DFT results

At the r²SCAN+rVV10 level, Ti2S2SeTe (space group P3m1) shows a minimum optical phonon frequency ω_min at the Γ point (imaginary modes negative) of 31.71 cm-1.
At the PBEsol level, cubic TiIr₂Ga (space group #225) shows a minimum optical phonon frequency ω_min at the Γ point (imaginary modes negative) of -42.16 cm-1.
According to r2SCAN, orthorhombic ZrRuPtZn (space group #47) has a mean atomic volume of 15.6 Å^3/atom.
According to OFR2, hexagonal TaNiAl (space group #187) has a mean atomic volume of 14.2 Å^3/atom.
According to HISS+SOC, orthorhombic MgTe₂ (magnesium ditelluride) (space group #58) has a mean atomic volume of 30.2 Å^3/atom. Experiment gives MgTe2 (Pa-3) a volume of 28.89 Å³/atom (diffraction).
At the optB88-vdW level, triclinic Al₂SeSH₂ (space group #1) (remark: doubtful) shows a harmonic mean of the directional hole effective masses of 2.648 m_e.
According to r2SCAN, palladinite (palladium oxide) has a mean atomic volume of 12.5 Å^3/atom. When it is measured, the volume is 12.23 Å³/atom (diffraction).
According to r²SCAN+rVV10, tetragonal Sr₃PbO₄ (space group #107) has a conduction-band effective mass of 0.71 m_e.